## Sn<sub>2</sub>BeMgAs<sub>4</sub> [I-4]
PBEsol results
elastic constant C13: 45.08 GPa
elastic constant C33: 91.48 GPa
elastic constant C44: 38.07 GPa
Poisson's ratio (Hill average): 0.286
longitudinal speed of sound in a polycrystal: 4.501 km/s
transverse speed of sound in a polycrystal: 2.464 km/s

## SnHgNa<sub>2</sub>SSe<sub>3</sub> [Cm]
PBEsol results
energy of formation: -0.60 eV per atom

## wurtzite GaN, (10-10) biaxial strain, ε<sub>∥</sub> = +3%, ε<sub>⊥</sub> = 0
GAM results
remark: without LO-TO splitting
top optical phonon: 585 cm⁻¹
expt.: unstrained GaN (P63mc): highest zone-centre phonon 692 cm⁻¹ (300 K, inelastic x-ray scattering)

## Al<sub>3</sub>Pd<sub>4</sub> [Immm]
PBEsol results
remark: without LO-TO splitting
top optical phonon: 344 cm⁻¹

## CoLaP [I4<sub>1</sub>md], +0.8% equibiaxial strain in (001)
LDA results
volume: 18.1 Å³ per atom

## Rh<sub>2</sub>Cr [P6<sub>3</sub>/mmc], +1% equibiaxial strain in (11-20)
r2SCAN results
density of states within about 0.2 eV of the Fermi level: 0.759 states/eV per atom
energy relative to the unstrained cell: 4.420 meV/atom
mean in-plane stress, positive in tension: 5.369 GPa

## NaMgBN2 [I-4m2], -1.5% uniaxial strain along [001]
r2SCAN results
lowest optical phonon at the zone centre (negative if imaginary): 173.8 cm⁻¹
mean electronic relative permittivity: 2.916
long-wavelength refractive index (mean over directions): 1.708
birefringence (extraordinary less ordinary index): 0.203

## IrFe<sub>4</sub> [I4/m], +3% [110] uniaxial strain
vdW-DF-C09 results
density of states within about 0.2 eV of the Fermi level: 0.844 states/eV per atom
spin polarisation near the Fermi level: 14.79 %
largest spin moment on one atom: 2.616 μB